PBEsol gives Rb₄WO₅ [I4] (lattice fixed to that of Cs₄WO₅) a theoretical energy gap of 2.33 eV.
PBEsol predicts that MgHgCd2Te4 [R3m] has an average volume per atom of 34.0 Å^3/atom.
LDA gives MoH3F3 [R3m] (at 8 GPa) a conduction-band effective mass of 2.47 m0.
PET-OMat-S+D3(BJ) (machine-learned potential) gives ordered ZnSe₀.₁₂₅Te₀.₈₇₅ [Pmm2] a lowest optical phonon frequency at Γ (imaginary shown as negative) of 28.15 cm^-1.
GAM predicts that Mn3Fe7Pt2Pd2 [P4mm] (remark: not the ground state; doubtful: it includes the strain energy of another functional's geometry) has a formation enthalpy of 0.03 eV per atom.
PET-OMat-S (machine-learned potential) predicts that MnCr₃Ga₄ [P4/mmm] (remark: without LO-TO splitting) has a highest-frequency Γ mode without LO–TO splitting of 237 cm^-1.
TASK gives half-Heusler TiPtGe (uniaxial strain ∥ [110]: +0.75%) a reciprocal of the direction-averaged inverse hole effective mass of 0.576 m0.
rev-vdW-DF2 gives SnGeTe₃ [P2₁/c] a formation enthalpy of -0.10 eV per atom.
PBEsol gives chromium trihydride (CrH₃) [Pm3̄m] an average volume per atom of 5.0 Å^3/atom.
MACE-MPA-0 (machine-learned potential) gives Sc₆TiV₃Ag₂ [I4mm] (remark: not the ground state) a formation enthalpy of 0.09 eV per atom.
TASK predicts that C12H12N2Te2 [P-1] (at 6 GPa) has a theoretical smallest valence-to-conduction band gap at the same k-point of 1.712 eV.
PBEsol predicts that In₃GaAs₃P [Cm] has a theoretical energy gap of 0.00 eV.
DD-r2SCANH gives ordered Sr₀.₂₅Ca₀.₇₅O [Pm3̄m] a theoretical smallest valence-to-conduction band gap at the same k-point of 6.199 eV.
r2SCAN predicts that Ca₅MgSe₆ [P6̄2m] has an average volume per atom of 30.7 Å^3/atom.
r2SCAN gives ScZn₃AlO₆ [R3m] ((112̄0) plane strained biaxially by -1.5%) an average volume per atom of 11.1 Å^3/atom.
r2SCAN gives ordered Cd₀.₅Zn₀.₅Te [Pna2₁] (uniaxial strain ∥ [001]: -3.6%, transverse dimensions constant) a conduction-band effective mass of 0.11 m0.
PBEsol gives K₂PdH₃Cl [Amm2] (remark: doubtful: two programs disagree under PBEsol) a refractive index at a wavelength of 193 nm of 1.371.
PBEsol gives CaRhP [P42/mmc] a refractive index at a wavelength of 193 nm of 1.725 and an extinction coefficient at 193 nm of 1.451.
r2SCAN+D3(BJ) gives C₅H₁₃N₃O₃ [P1̄] ((001) plane strained biaxially by -2%) an average volume per atom of 8.5 Å^3/atom. In experiments on unstrained C5H13N3O3 (P-1), the volume is 9.02 Å³/atom (120 K, diffraction).
r2SCAN gives Pb2ZnHgTe4 [Cmmm] a formation enthalpy of -0.29 eV per atom.
vdW-DF2 gives YRuPO [P4/nmm] an electronic DOS in a window of about ±0.2 eV centered on the Fermi energy of 0.291 states/eV per atom.
r2SCAN+D3(BJ) predicts that C₆Cl₃F₃ [C2/c] has a conduction-band effective mass of 0.67 m0.
MS2 gives BaInAlF₆ [P312] a theoretical smallest valence-to-conduction band gap at the same k-point of 4.131 eV.
MEAM (force field) predicts that Cr₆CoNi [P6̄m2] has a C44 of 26.12 GPa, a Poisson's ratio (Voigt–Reuss–Hill average) of 0.405, a longitudinal sound velocity vl (polycrystalline) of 5.623 km/s, a speed of sound (shear waves, polycrystal) of 2.244 km/s and a θD from the mean sound velocity of 332.5 K.